Simulation summary

LaBr2Cl [Pm]
functional: PET-OMat-S (machine-learned potential)
ΔHf: -2.3 eV per atom

Al4Ag3 [#12]
functional: MACE-MPA-0 (machine-learned potential)
atomic volume: 17 Å^3/atom

CdCl2-type nickelous chloride, free-standing 2D crystal, 3 layers
functional: WC
magnetization M: 0.7 μ_B/atom

Ir3WO8 [#148]
functional: optB88-vdW
density of electronic states g(E) within roughly 0.4 eV on either side of the Fermi level: 0.317 states/eV per atom

Pt6RhIr [#187]
functional: r²SCAN
density of electronic states g(E) within roughly 0.4 eV on either side of the Fermi level: 1.563 states/eV per atom

hafnium(III) nitride(10-10) surface [#194], 5.5 Å film
functional: GGA-PBE
average nearest-neighbor distance: 2.178 Å
film thickness t from the outermost nuclear positions: 4.009 Å
shortest interatomic contact: 2.158 Å

W6Ta(001) surface [#12], 21.1 Å film
functional: DFT-LDA
work function Φ: 4.4 eV

zinc-blende mercury(II) telluride(110) surface, 9.2 Å film
functional: GGA-PBEsol
specific surface energy: 0.2 J/m^2

CaCl2-type calcium dibromide(001) surface [#58], 4.3 Å film
functional: PBE+D3(BJ)
CBM depth below vacuum: 2.3 eV

VFe3Li2O8 [#186]
functional: GGA-PBEsol
remark: doubtful
cell length a: 5.573 Å
unit-cell parameter c: 9.223 Å

iron monoselenide, phosphorus-on-selenium substitution in a sheet, 5.56% P
functional: GGA-PBE
remark: doubtful
work function Φ: 4.3 eV

potassium bismuthate [#148]
functional: PBEsol+D3
C44: 19.82 GPa
maximum zone-centre phonon frequency ω_max of the modelled cell: 541.8 cm^-1
isotropic Poisson ratio (VRH): 0.320
vL (polycrystal): 3.976 km/s
transverse elastic wave velocity in the polycrystal: 2.046 km/s
Debye temperature ΘD from the average sound velocity: 263.7 K

B20 ruthenium monosilicide, gallium-on-silicon substitution, 1 in 16
functional: r²SCAN
substitution energy: 0.7 eV

CoFe2Mn [#65]
functional: GGA-PBEsol
cell length a: 2.767 Å
b: 3.962 Å
unit-cell parameter c: 7.946 Å
volumetric mass density: 8.601 g/cc
average nearest-neighbor distance: 2.416 Å
shortest interatomic contact: 2.416 Å

TaMo3S8 [P-6m2], Cl substituting for S (site 1 of 4), 1 in 24
functional: PBE+D3(BJ)
remark: doubtful
density of electronic states g(E) within roughly 0.4 eV on either side of the Fermi level: 0.137 states/eV per atom

Mg3CdSe2Te2 [#35]
functional: HSE06@PBE
calculated band gap: 2.2 eV

InGaS2 [R3m]
functional: rev-vdW-DF2
calculated band gap: 0.8 eV

zinc-blende GaP [F-43m]
functional: GGA-PBEsol
atomic volume: 21 Å^3/atom
measured: volume 20.24 Å³/atom (diffraction)

B27 titanium monosilicide
functional: r²SCAN
density of electronic states g(E) within roughly 0.2 eV on either side of the Fermi level: 0.267 states/eV per atom

SnGeC2, free-standing 2D crystal
functional: HSE
calculated band gap: 2.6 eV

pentatantalum trisilicide [#69]
functional: GGA-PBEsol
cell length a: 9.201 Å
b: 9.201 Å
unit-cell parameter c: 11.82 Å

In3PAs2 [#156]
functional: GGA-PBE
remark: doubtful: it includes the strain energy of another functional's geometry
ΔHf: -0.2 eV per atom

InGaZnO4 [R3m], (11-20) surface, 6.6 Å film
functional: MACE-MPA-0+D3(BJ) (machine-learned potential)
specific surface energy: 1.3 J/m^2

alpha-PtTi, silver-on-platinum substitution, 1 in 16
functional: GGA-PBE
substitution energy: 2.0 eV